Formula & Space group & Case & Theory & Remark & V/N [Å3/atom] & observed \\
\hline
zinc-blende magnesium selenide & - & - & LDA & - & 25.3 & - \\
Li-Bi compound Li5Bi & No. 155 & - & PET-MAD-S 1.6 (machine-learned potential) & - & 19.6 & - \\
ZnGeN2 (zinc germanium nitride) & No. 160 & +2% uniaxial strain along [0001] & MACE-MPA-0+D3(BJ) (machine-learned potential) & - & 12.0 & unstrained ZnGeN2 (Pna21): volume 11.40 Å³/atom (diffraction) \\
Zn2SSe & No. 156 & -1.2% biaxial strain in the (0001) plane & Stillinger-Weber (force field) & - & 21.0 & - \\
NaCl-type gallium arsenide & - & - & PET-MAD-S 1.6 (machine-learned potential) & - & 18.9 & GaAs (F-43m): volume 22.59 Å³/atom (diffraction) \\
SnGeSi2O8 & Pmmm & +1% biaxial strain in the (001) plane & PET-MAD-S 1.6 (machine-learned potential) & - & 9.5 & - \\
Cu2TlSe2 & I4/mmm & - & PET-MAD-S 1.6 (machine-learned potential) & - & 21.2 & - \\
Ni4Si3Ge & No. 6 & -1.2% biaxial strain in the (010) plane & PBEsol & - & 12.1 & - \\
AlTaO4 (aluminum tantalate) & No. 115 & - & PBE & - & 10.1 & AlTaO4 (C2/m): volume 11.73 Å³/atom (diffraction) \\
BiSbTe3 & No. 10 & - & PBE+D3 & - & 34.4 & - \\
bcc indium & - & - & AM05 & - & 26.3 & In (I4/mmm): volume 25.49 Å³/atom (diffraction) \\
SiGe & No. 119 & - & PBEsol & doubtful & 16.6 & - \\
zinc-blende beryllium selenide & - & -1% uniaxial strain along [110] & MS2 & - & 16.9 & - \\
Mo3SSe5 & P3m1 & - & optB88-vdW & - & 20.8 & - \\
hafnium zirconium tantalum nitride Hf2Zr3TaN6 & No. 156 & - & PBE & - & 11.7 & - \\
MgCl2 (magnesium chloride) & No. 225 & - & LDA & - & 20.5 & MgCl2 (P-3m1): volume 22.68 Å³/atom (diffraction) \\